| Compound | Symmetry | System | Method | Remark | top zone-centre optical mode [cm^-1] | experiment |
|---|---|---|---|---|---|---|
| rhombohedral Ta₃In₂Te₆ | R32, rhombohedral | - | PET-MAD-S 1.6 (machine-learned potential) | without LO-TO splitting | 208 | - |
| B2 HfRu | Pm3̄m, cubic | +3% [111] uniaxial strain, lateral dimensions fixed | r2SCAN meta-GGA | without LO-TO splitting | 163 | - |
| monoclinic Lu₂NiZnO₆ | C2/m, monoclinic | - | PET-OMat-S (machine-learned potential) | without LO-TO splitting | 651 | - |
| tetrataenite (NiFe) | - | +2.25% uniaxial deformation along [110] | DFT (PBEsol) | without LO-TO splitting | 301 | - |
| hexagonal V₄AuAlB₂ | P6̄m2, hexagonal | - | MACE-MPA-0 (machine-learned potential) | without LO-TO splitting | 475 | - |
| monoclinic C₆H₈Cl₂N₂Ni | P2/c, monoclinic | - | r²SCAN+rVV10 | without LO-TO splitting | 3361 | - |
| monoclinic CoAg₂Sn₄ | C2/m, monoclinic | - | DFT (PBEsol) | without LO-TO splitting | 245 | - |
| MgZr2N | C2/m | - | PET-OMat-S (machine-learned potential) | doubtful; without LO-TO splitting | 506 | - |
| monoclinic Tl₂CdTe₂ | P2₁/m, monoclinic | - | PET-OMat-S (machine-learned potential) | without LO-TO splitting | 145 | - |
| Al3Mo2Cu | P4/mmm | - | PET-OMat-S (machine-learned potential) | without LO-TO splitting | 348 | - |
| C34H28N4 | C2/m | - | MACE-MPA-0+D3(BJ) (machine-learned potential) | without LO-TO splitting | 3119 | - |
| B2PAs | R3m | -2.4% biaxial strain in the (10-10) plane | DFT (PBEsol) | without LO-TO splitting | 820 | - |
| rhombohedral HfTiFe₃P₂ | R3m, rhombohedral | - | DFT (PBEsol) | without LO-TO splitting | 360 | - |
| tetragonal In₄GeBi₂Te | I4̄2m, tetragonal | - | PET-OMAD-S+D3(BJ) (machine-learned potential) | without LO-TO splitting | 224 | - |
| orthorhombic SrAg₂Hg₆ | Immm, orthorhombic | - | DFT (PBEsol) | without LO-TO splitting | 132 | - |
| orthorhombic Hg₂ZnSSe₂ | Cmc2₁, orthorhombic | - | Stillinger-Weber (force field) | without LO-TO splitting | 430 | - |
| B2 RuGa | Pm3̄m, cubic | (001)-plane biaxial strain: +1.5% | r2SCAN meta-GGA | doubtful: the result may have an error that comes from the set-up or the analysis; without LO-TO splitting | 212 | - |
| tetragonal CoPtNi₃Al₃ | P4mm, tetragonal | - | DFT (PBEsol) | without LO-TO splitting | 379 | - |
| Ca5PdAu4 | P4/mmm | - | PET-OMAD-S (machine-learned potential) | without LO-TO splitting | 223 | - |
| C8H4Cl2N2 | C2/c | at 8 GPa | r²SCAN+D3(BJ) | without LO-TO splitting | 3258 | - |
| monoclinic Co₄Cu₃Al | Cm, monoclinic | - | MACE-MPA-0 (machine-learned potential) | without LO-TO splitting | 316 | - |
| tetragonal Ti₄WIn₃ | P4/mmm, tetragonal | - | MACE-MPA-0 (machine-learned potential) | without LO-TO splitting | 271 | - |
| monoclinic Zr₂Pd₇ | C2/m, monoclinic | - | EAM (force field) | without LO-TO splitting | 285 | - |
| cubic Cs₂PtF₆ | Fm3̄m, cubic | at the lattice parameters of Cs₂NiF₆ | DFT (PBEsol) | doubtful; without LO-TO splitting | 576 | unstrained Cs2PtF6 (P-3m1): highest zone-centre phonon = 590.7 cm⁻¹ (low-temperature Raman) |
| hexagonal CaLiBi | P6₃/mmc, hexagonal | - | rev-vdW-DF2 | without LO-TO splitting | 380 | - |
| ScIrAl | P-62m | - | PET-OMat-S (machine-learned potential) | doubtful: it relaxed to a cell whose proportions differ from the given one's by over 8%; without LO-TO splitting | 359 | - |
| trigonal ZrTa₅C₄ | P3m1, trigonal | - | HSE06 hybrid DFT | without LO-TO splitting | 669 | - |
| triclinic Zn₂As₂O₇ | P1̄, triclinic | - | MACE-MPA-0 (machine-learned potential) | without LO-TO splitting | 915 | - |
| hexagonal Sc₅C₃N | P6₃mc, hexagonal | - | PET-MAD-S 1.6+D3(BJ) (machine-learned potential) | without LO-TO splitting | 624 | - |
| triclinic C₁₆H₂₂Br₆F₂Sb₂Sn | P1̄, triclinic | - | SevenNet-l3i5+D3(BJ) (machine-learned potential) | without LO-TO splitting | 3130 | - |
| tetragonal La₂MnAlO₆ | P4/mmm, tetragonal | - | DFT (PBEsol) | doubtful; without LO-TO splitting | 757 | - |
| rhombohedral AgCu₂Sn₄ | R3̄m, rhombohedral | - | PET-OMat-S (machine-learned potential) | without LO-TO splitting | 166 | - |